Simulation summary

| Crystal | Space group | System | Theory | Remark | Computed lowest direct bandgap [eV] | lab value |
|---|---|---|---|---|---|---|
| Cu3TaSe4 | P-43m | - | HSE | - | 2.980 | - |
| 2H-LiNbS2 | P63/mmc | uniaxially strained by -1.5% along [0001] | HSE | - | 2.156 | - |
| CaCd2Sb2 | P-3m1 | - | HSE | doubtful: the step to a band edge, which was taken from another method's bands, may not hold here | 0.829 | - |
| β-Li3Sb | - | uniaxially strained by +0.8% along [110] | PBE0@PBE | - | 3.737 | Li3Sb (Fm-3m): smallest direct gap 3.1 eV (film, optical) |
| zinc-blende GaP | - | - | B3LYP | - | 3.061 | smallest direct gap 2.77 eV (E0 transition) |
| AlBAs2 | R3m | (0001)-plane biaxial strain: -0.8% | PBEsol+D3(BJ) | doubtful: the gap is so narrow that the bands may be crossed or inverted | 0.683 | - |
| BN | Fmm2 | (010)-plane biaxial strain: +3% | HSE06@PBE | - | 5.684 | BN (hexagonal (h-BN), P63/mmc): smallest direct gap 6.4 eV (film, 300 K, photocurrent spectroscopy) |
| half-Heusler LiMgP | F-43m | - | WC | - | 2.334 | - |
| cubic BAs | F-43m | (111)-plane biaxial strain: +2.4% | r²SCAN | - | 3.136 | unstrained BAs (zinc blende, F-43m): smallest direct gap 4.12 eV (300 K, spectroscopic ellipsometry) |
| BeCdSSe | P3m1 | (0001)-plane biaxial strain: -2.25% | GW (G₀W₀@PBE) | - | 1.691 | - |
| GaBAs2 | P-4m2 | - | MS2 | - | 1.023 | - |
| K3AuO | Pm-3m | (001)-plane biaxial strain: -0.5% | PBEsol+D3 | - | 0.416 | - |
| fluorite CeO2 | - | uniaxially strained by -1% along [111] | HSE | - | 3.756 | unstrained CeO2 (fluorite, Fm-3m): smallest direct gap 3.37 eV (powder, diffuse reflectance) |
| rutile SnO2 | - | +2.25% biaxial strain in (001), no Poisson relaxation | HSE06@PBE | - | 2.318 | unstrained SnO2 (P42/mnm): band gap 3.6 eV (bulk) |
| β-cristobalite SiO2 | I-42d | at 8 gigapascals | HSE06@PBE | - | 8.608 | SiO2 (P42/mnm) at ambient pressure: optical gap 8.75 eV (single crystal, 290 K, optical absorption threshold) |
| vacancy-ordered double perovskite Cs2PtCl6 | - | - | WC+SOC | - | 1.779 | optical gap 2.16 eV (powder) |
| alpha-CaF2 | - | - | PBE+D3 | - | 7.385 | smallest direct gap 11.7 eV (fluorite, single crystal, Γ15-Γ1 interband transition, above exciton peak, reflection spectra) |
| spinel ZnIn2O4 | - | - | GGA-PBE | - | 1.371 | - |
| 4H-ZnS | - | initialized in the P63mc phase | GGA-PBEsol | - | 2.122 | band gap 3.85 eV (4H) |
| GaAlN2 | R3m | +1% uniaxial strain along [1-100] | mBJ | - | 3.675 | - |
| HfSiC2 | P-4m2 | (001)-plane biaxial strain: +1% | HSE | - | 0.646 | - |
| perovskite KMgF3 | Pm-3m | - | GW (G₀W₀@PBE) | - | 11.66 | - |
| cubic BP | - | - | GW (G₀W₀@LDA) | - | 4.297 | BP (F-43m): smallest direct gap 4.25 eV (film, photo- and electroreflectance) |
| ordered AlP0.5As0.5 | R3m | - | r²SCAN | - | 2.619 | - |